DFT results

InGa5N6 (Cm), +3% uniaxial strain along [100] | GFN1-xTB (tight binding) | energy relative to the unstrained structure 4.569 meV atom⁻¹ | σ (uniaxial, tension positive) 3.616 GPa
CuSn2GeO4 (Cm, No. 8) | rev-vdW-DF2 | total magnetic moment per atom 0.05 μ_B/atom
Hg3Zn5Se8 (Pm), +2% biaxial strain in the (001) plane, other dimensions held | Stillinger-Weber (force field) | energy relative to the unstrained structure 9.083 meV atom⁻¹ | average in-plane stress (tensile positive) 2.859 GPa
Ta5TiC6 (C2/m, No. 12), +1.2% (001) biaxial strain | SevenNet-0 (machine-learned potential) | cell volume per atom 11.2 Å³ per atom
10H-zinc sulfide, +1.6% (0001) biaxial strain, out-of-plane dimension fixed | GGA-PBE | conduction-band effective mass 0.16 m_0 [measured: unstrained ZnS (phase not stated): electron mass = 0.28 m_e (300 K)]
ordered InSe0.5S0.5 (P-6m2, No. 187), +1.5% (0001) biaxial strain, out-of-plane dimension fixed | PBE+D3(BJ) | ⟨dNN⟩ 2.613 Å | minimum first-shell distance around S 2.569 Å | maximum first-shell bond length around sulfur 2.569 Å
Ru2Co2PtAl5 (P4mm, No. 99) | GGA-PBE | formation energy -0.70 eV/atom
simple cubic bismuth | GGA-PBE | cell volume per atom 35.1 Å³ per atom [measured: Bi (R-3m): volume = 35.39 Å³/atom (diffraction)]
Nb3MoRu5Co3 (Pmm2, No. 25), uniaxial strain ε = +2% along [001] | GGA-PBE | cell volume per atom 14.2 Å³ per atom
HfRu2IrO8 (Pmmm, No. 47), +3% (100) biaxial strain | r²SCAN | density of states N(E) averaged over approximately EF ± 0.4 eV 0.587 states/eV per atom
SrGaAl2Si (P-3m1) | PBEsol+D3(BJ) | theoretical energy band gap 0.00 eV
SnSiC2 (P3m1) | GGA-PBEsol (remark: doubtful: it includes the strain energy of another functional's geometry) | formation energy 0.46 eV/atom
HfSiC2 (P3m1, No. 156) | SevenNet-0 (machine-learned potential) | cell volume per atom 13.0 Å³ per atom
rock salt cadmium telluride, -4.5% (001) biaxial strain | rSCAN | theoretical energy band gap 0.00 eV [measured: unstrained CdTe (zincblende, F-43m): band gap = 1.49 eV (298 K, direct)]
Mg2CuGe (F-43m, No. 216) | rSCAN | density of states N(E) averaged over approximately EF ± 0.2 eV 0.405 states/eV per atom | average band velocity magnitude at EF 9.444 10⁵ m/s
t-zirconia, uniaxial strain ε = +2.4% along [001] | RPBE | energy relative to the unstrained structure 3.943 meV atom⁻¹ | σ (uniaxial, tension positive) 4.261 GPa